SrFeF₆ (R3̄, no. 148)
functional: AM05
remark: doubtful
volume: 14.2 Å³/atom

MgZnSi (F-43m), on the lattice of MgZnGa
functional: r2SCAN+rVV10
density of states within about 0.2 eV of the Fermi level: 0.151 states/eV per atom
mean Fermi velocity: 7.513 10⁵ m/s

Ca₂BiBr (R3̄m, no. 166), fixed Ca₂BiI cell
functional: HSE06
mean distance to the nearest neighbour: 3.239 Å
mean distance from the Br site to its 6 nearest neighbours: 3.472 Å

AgZnAsO₄ (I4̄, no. 82)
functional: MGGAC
calculated band gap: 1.62 eV

HfSnS₄ (P3̄m1, no. 164)
functional: r2SCAN+D3(BJ)
density: 5.194 g/cm³
mean distance to the nearest neighbour: 2.554 Å
lattice constant a: 3.644 Å
lattice constant c: 11.83 Å
mean distance from the Sn site to its 6 nearest neighbours: 2.565 Å

InAl₂N₃ (Imm2, no. 44), -0.5% equibiaxial strain in (010)
functional: HSE06
calculated smallest direct gap: 3.017 eV

SrGeSe₂ (Cm, no. 8)
functional: HSE06
formation energy: -1.20 eV/atom

Li₂MgZn (Fm3̄m, no. 225)
functional: vdW-DF-cx
remark: without LO-TO splitting
highest zone-center phonon: 414 cm-1

AlB2-type MgB2 (P6/mmm)
functional: r2SCAN
lattice constant a: 3.071 Å
lattice constant c: 3.502 Å
density: 2.666 g/cm³
mean distance to the nearest neighbour: 2.013 Å
mean distance from Mg to its 12 nearest neighbours: 2.492 Å
lab value: a = 3.086, c = 3.524 Å (hexagonal AlB2-type, ceramic, X-ray diffraction), density = 2.63 g/cm³ (X-ray density)

CsBeAs (P4/nmm, no. 129)
functional: PBEsol
transverse speed of sound in a polycrystal: 1.570 km/s
elastic Debye temperature: 174.0 K

HfSn2PtS8 (C2/m), -1.5% biaxial strain in the (100) plane
functional: HSE06
lattice constant a: 12.53 Å
lattice constant b: 7.274 Å
lattice constant c: 7.018 Å
density: 5.373 g/cm³
mean distance to the nearest neighbour: 2.457 Å
shortest distance from Sn to its first shell of neighbours: 2.536 Å

Ca₃Al₂As₄ (C2/c, no. 15)
functional: HSE06
calculated band gap: 1.72 eV